Q: What does DFT (PBEsol) give for RuNiSi2 in P4/mmm, No. 123?
A: The compression modulus is 237 GPa.

Q: What does PBE0@PBE give for NaSbN2 in R-3m, No. 166?
A: The calculated minimum direct band gap is 3.730 eV.

Task: estimate the r2SCAN meta-GGA result for AuCu3-type YIn3.
Answer: volume per atom 24.6 Å3/atom
As measured, YIn3 (Pm-3m) has a volume of 24.33 Å³/atom (diffraction).

Q: What does PET-OMat-S (machine-learned potential) give for CaMg2P2 in P-3m1, No. 164?
A: The compression modulus is 56 GPa.

Task: estimate the DFT (PBEsol) result for PbCl2 in Fm-3m.
Answer: isotropic shear modulus μ (Hill approximation) 12.83 GPa, polycrystalline Young's modulus (Hill) 35.05 GPa, C11 74.50 GPa, C12 28.16 GPa and C44 8.44 GPa
In experiments on PbCl2 (orthorhombic, Pnma), the shear modulus is 10.24 GPa (298 K, Hill average of single-crystal constants, Brillouin scattering elastic constants).

Task: estimate the DFT (PBE) result for Nb2CGa MAX phase.
Answer: density of states within about 0.2 eV of the Fermi energy 0.433 states/eV per atom

Q: What does SevenNet-0 (machine-learned potential) give for CrB-type NbB in Cmcm (remark: without LO-TO splitting)?
A: The ω_max(Γ) is 582 1/cm.

Q: What does DFT-LDA give for half-Heusler HfPtGe ((110) in-plane biaxial strain of +2%)?
A: The volume per atom is 19.0 Å3/atom.

Q: What does DFT-LDA give for vacancy-ordered double perovskite Cs2SnBr6 in Fm-3m (remark: doubtful: it includes the strain energy of another functional's geometry)?
A: The ΔEf is -1.55 eV atom⁻¹.

Task: estimate the r2SCAN meta-GGA result for hexagonal close-packed barium.
Answer: out-of-plane (c-axis) ρλ product 29.97 10⁻¹⁶ Ω m² and energy relative to bcc 34.22 meV atom⁻¹

Q: What does DFT (PBEsol) give for CaNi2As2 in I4/mmm, No. 139?
A: The C33 is 156.0 GPa, the C44 is 46.76 GPa, the Poisson's ratio (Hill) is 0.304, the longitudinal acoustic velocity (polycrystalline average) is 4.996 km/s, the transverse acoustic velocity vT in polycrystalline form is 2.653 km/s and the θD from the mean sound velocity is 350.0 K.

Q: What does PBE+D2 give for BAs in F-43m (on the lattice of BP)?
A: The calculated E_gap is 0.99 eV.
Experimentally, unstrained BAs (zincblende, F-43m) has a band gap of 1.82 eV.

Task: estimate the DFT (PBEsol) result for aluminum diboride (AlB2) in P6/mmm, No. 191.
Answer: C33 402.0 GPa, C44 47.03 GPa, Γ-point frequency of the computational cell's topmost phonon branch 971.4 1/cm and Poisson's ratio (Hill) 0.229

Q: What does DFT (PBEsol) give for rhombohedral KO3Nb in R3m, No. 160?
A: The C33 is 239.4 GPa, the C44 is 36.89 GPa, the Poisson's ratio (Hill) is 0.337, the longitudinal acoustic velocity (polycrystalline average) is 6.529 km/s, the transverse acoustic velocity vT in polycrystalline form is 3.235 km/s and the θD from the mean sound velocity is 461.8 K.

Task: estimate the DFT (PBEsol) result for YAu in Pm-3m, No. 221 (cell parameters taken from YRh).
Answer: calculated E_gap 0.00 eV

Task: estimate the DFT (PBEsol) result for HfSiC2 in P3m1, No. 156 ((0001) in-plane biaxial strain of -0.8%).
Answer: compression modulus 176 GPa